V6GaAs (space group Pm-3); r²SCAN; enthalpy of formation: -0.38 eV per atom
Ca4MgGa2 (space group R-3m); r²SCAN; bare intraband plasma frequency ħω_p: 1.94 eV; minimum unscreened plasma energy over polarizations: 1.84 eV; lowest plasmon excitation energy: 10.65 eV; localized surface plasmon resonance quality factor −ε1/ε2 at 633 nm: 0.14; αs (opaque sample): 47 %; daylight transmittance of a 10 nm film: 32 %
NNb3Zn2 (space group P4_132, No. 213); r²SCAN; imaginary part of the interband dielectric function at 3 eV: 18; imaginary part of the interband dielectric function at 5 eV: 9.9
LaNi2Si2 (space group I4/mmm, No. 139); r²SCAN; bare plasma frequency ωpl: 4.62 eV; rms band velocity at the Fermi level: 4.50 ×10⁵ m/s; product of electrical resistivity ρ and carrier mean free path λ: 11.4 ×10⁻¹⁶ Ω m²; minimum unscreened plasma frequency: 4.33 eV; maximum Drude plasma frequency: 5.16 eV; ρ0λ along the best axis: 10.1 ×10⁻¹⁶ Ω m²
Fe2Ge2La (space group I4/mmm, No. 139); r²SCAN; Fe–Ge nearest-neighbor distance: 2.48 angstrom; La–Ge nearest-neighbor distance: 3.18 angstrom
Sc2Ru3Sn5 (space group I-43m); r²SCAN; number of electrons in occupied 5p states per Sn atom: 2.6; occupied Sn 5p band centre relative to EF: -2.88 eV
FeO5ScSr2 (space group Cmc2_1, No. 36); r²SCAN+U; Fe-site Vzz: 4.03 ×10²¹ V/m²; η of the EFG at Fe: 0.04; Sc-site Vzz: -4.13 ×10²¹ V/m²; η of the EFG at Sc: 0.49; Sc quadrupolar coupling magnitude: 22.0 MHz; highest-frequency Sc NQR line: 4.60 MHz
La7Mg3Rh2 (space group Cm, No. 8); r²SCAN; average volume per atom: 30.1 Å³ per atom
CrIr8 (space group I4/mmm, No. 139); r²SCAN; bare plasma frequency ωpl: 7.06 eV; rms band velocity at the Fermi level: 5.80 ×10⁵ m/s; product of electrical resistivity ρ and carrier mean free path λ: 6.37 ×10⁻¹⁶ Ω m²; minimum unscreened plasma frequency: 6.85 eV; maximum Drude plasma frequency: 7.46 eV; ρ0λ along the best axis: 5.65 ×10⁻¹⁶ Ω m²
Ca6CuGa5 (space group Cmmm, No. 65); r²SCAN; lightness in the CIE L*a*b* color space: 82; color coordinate a*: 3; CIELAB yellow-blue coordinate b*: 6; CIELAB chroma C*: 6
Au4CuInMg2 (space group R-3m, No. 166); r²SCAN (remark: metallic, and in good metals electrons carry most of the heat); bulk modulus divided by modulus of rigidity: 5.76; speed of longitudinal sound waves: 3.28 km s⁻¹; speed of sound (transverse waves): 1.23 km s⁻¹; average elastic wave velocity vm: 1.40 km s⁻¹; Debye temperature: 161 K; minimum lattice contribution to the thermal conductivity: 0.48 W/(m·K)
SrRhSi2 (space group R-3m); r²SCAN; enthalpy of formation: -0.70 eV per atom
C19H15BrO3 (space group P-1); r²SCAN+rVV10; average partial charge on carbon by Bader partitioning: 0.14 e; average partial charge on hydrogen by Bader partitioning: 0.07 e; average partial charge on oxygen by Bader partitioning: -1.20 e; average partial charge on bromine by Bader partitioning: -0.03 e
Sc12Ni5Al (space group Immm); r²SCAN; imaginary part of the interband dielectric function at 0.5 eV: 57; imaginary part of the interband dielectric function at 0.75 eV: 46; imaginary part of the interband dielectric function at 1 eV: 46; imaginary part of the interband dielectric function at 1.25 eV: 32; imaginary part of the interband dielectric function at 1.5 eV: 25; imaginary part of the interband dielectric function at 2 eV: 17
FeO8P2Sb (space group P2_1/m, No. 11); r²SCAN+U+rVV10; average partial charge on iron by Bader partitioning: 2.03 e; average partial charge on antimony by Bader partitioning: 2.13 e; average partial charge on phosphorus by Bader partitioning: 3.88 e; average partial charge on oxygen by Bader partitioning: -1.49 e
YZrGa3 (space group Cmcm); r²SCAN; average volume per atom: 20.1 Å³ per atom
Pd3Au2Al2 (space group C2/m); r²SCAN; bare intraband plasma frequency ħω_p: 6.27 eV; minimum unscreened plasma energy over polarizations: 5.33 eV; localized surface plasmon resonance quality factor −ε1/ε2 at 633 nm: 0.59; αs (opaque sample): 34 %; daylight transmittance of a 10 nm film: 34 %; spectral width of the indefinite-permittivity range: 0.00 eV
Ge4IrLa2Ru3 (space group P-4m2, No. 115); r²SCAN; modulus of elasticity in shear: 72.7 GPa; elastic modulus (E): 183 GPa; ν: 0.26; theoretical density: 9.40 g/cc; bulk modulus B: 126 GPa; universal anisotropy index A^U: 0.18
Br9Cs3SnSr2 (space group P-3m1, No. 164); r²SCAN+rVV10; centre of gravity of the occupied Br 4p states with respect to the top of the valence band: -1.99 eV
Ag3MnSc4 (space group P4/mmm, No. 123); r²SCAN; modulus of elasticity in shear: 32.4 GPa; elastic modulus (E): 85.6 GPa; ν: 0.32; theoretical density: 5.85 g/cc; bulk modulus B: 79.5 GPa; universal anisotropy index A^U: 0.63
O6OsSr3 (space group P-1, No. 2); r²SCAN; net magnetic moment μ: 0.00 μ_B/atom [lab value: O6OsSr3 (cubic B-site-ordered double perovskite, Fm-3m): saturation moment per atom = 0.077 μB (film, 1.9 K, SQUID-VSM magnetometry)]
Tl3CeU2Te6 (space group C2/m); HSE; theoretical minimum direct band gap: 1.38 eV
Cr3O8P2 (space group P-1, No. 2); r²SCAN+U; mh* (2° from b): 4.7 m0; hole effective mass at 4° from the normal to the bc plane: 9.1 m0
Au2Cu3Zn3 (space group Pmmm, No. 47); r²SCAN; average volume per atom: 13.8 Å³ per atom
TlI-type AgCl (space group Cmcm, No. 63); r²SCAN; electron density-of-states effective mass: 0.28 m0; effective DOS Nc (T = 300 K): 3.8e+18 cm^-3; energy separation to the next conduction band: 2.55 eV; hole eff. mass: 0.95 m0; hole DOS effective mass: 2.7 m0; valence band effective density of states Nv at 300 K: 1.1e+20 cm^-3
IrPt5Rh4 (space group P-1, No. 2); r²SCAN; D(EF) with spin-orbit interaction: 1.44 per eV per atom; cohesive energy per atom with spin-orbit coupling (SOC): 5.33 eV per atom
SrIrPt (space group Imma); r²SCAN; density of states at the Fermi level: 0.50 per eV per atom
Cu3Ta14S24 (space group P1); r²SCAN; average partial charge on copper by Bader partitioning: 0.57 e; average partial charge on tantalum by Bader partitioning: 1.65 e; average partial charge on sulfur by Bader partitioning: -1.04 e
O6PuSrY (space group P-31c, No. 163); r²SCAN; average volume per atom: 16.1 Å³ per atom
IrSe6Ti2 (space group C2/m, No. 12); r²SCAN+rVV10; average volume per atom: 21.7 Å³ per atom
Ca2Ge4MgPd3 (space group P-4m2, No. 115); r²SCAN; reflectivity at 450 nm: 32 %; reflectivity at 550 nm: 63 %; reflectivity at 633 nm: 72 %; reflectivity at 650 nm: 72 %
FI2La (space group P6_3/mmc, No. 194); r²SCAN+rVV10; modulus of elasticity in shear: 14.0 GPa; elastic modulus (E): 35.6 GPa; ν: 0.28; theoretical density: 5.49 g/cc; bulk modulus B: 21.8 GPa; universal anisotropy index A^U: 2.7